Computed values

Fe1 Sb3 Zr5 (P63/mcm), (10-10) face | DFT (r2SCAN) (remark: on (10−10), nearest to Zr) | r2SCAN activation energy for dissociation of adsorbed H2O 0.60 eV | transition-state energy E_TS for dissociative adsorption of H2O (r²SCAN) -0.464 eV
O8 Te3 Zn2 (C2/c) | HSE06+D3 | computed band gap 4.79 eV; vs experiment: band gap = 3.75 eV (single crystal, optical absorption)